1. TbCuOSe (P4/nmm): r²SCAN density 8.02 g/cm^3, formation energy with respect to competing phases 6 meV per atom
2. barium copper sulfur fluoride (BaCuSF) (P4/nmm): HSE06 calculated E_gap 2.8 eV [experimental value: band gap = 3.2 eV (optical measurement)]
3. Bi8Te3 (R-3m): HSE06 with spin-orbit coupling HSE06+SOC band gap 0.00 eV, E_inv (HSE06, negative for inverted bands) -0.88 eV
4. Sc4PtZn3 (Pmmm): r²SCAN net magnetization 0.0 Bohr magnetons per atom
5. La3YO6 (R-3): HSE06, of the electrons alone, at long wavelengths linear birefringence 0.024, refraction index 1.925
6. CuZn2InSe4 (I-42m): Boltzmann equation in r2SCAN+rVV10 relative coherence contribution to the lattice thermal conductivity at room temperature (BTE, r2SCAN) 1.80 %, lattice thermal conductivity anisotropy ratio κ_max/κ_min at room temperature (BTE, r2SCAN) 1.00, smallest principal value of the lattice thermal conductivity tensor at room temperature from the Boltzmann transport equation with r²SCAN 8.77 W/m-K, mean relative phonon linewidth at room temperature (dispersion-corrected r2SCAN) 1.9 %, directionally averaged lattice thermal conductivity κ_L at room temperature from the r2SCAN phonon BTE 8.78 W/m-K
7. Cu2BeGeTe4 (I-42m), temperature: 300: Boltzmann equation in the hybrid HSE06 mean relative phonon linewidth at room temperature (BTE, HSE06) 1.02 %, proportion of lattice thermal conductivity due to interband phonon tunnelling at room temperature (Boltzmann transport, HSE06) 0.80 %
8. ZnIn2GeP4 (I-42m): r2SCAN+rVV10 net magnetization 0.0 Bohr magnetons per atom
9. Fe2O(BO3) warwickite (P2_1/c): PBEsol+DMFT at 600 K with no U on the anions (remark: with a gap that is probably too wide) photon energy at which an insulator's DMFT absorption coefficient reaches 5 μm⁻¹ 4.0 eV, α_DMFT(λ = 633 nm) 0.0 per μm, reflectivity at 633 nm (DMFT) 9 %, paramagnetic band gap in the DMFT optical calculation 2.8 eV, α_sol (200 nm film, DMFT) 1.7 %
10. Sr2CuGaO3S (P4/nmm): r2SCAN+rVV10 modulus of rigidity 61 GPa, elastic modulus 154 GPa
11. Fe2AsP (Pmc21): r²SCAN bulk modulus 120 GPa
12. BaPtSi (P213), (100) surface: r²SCAN work function 2.9 eV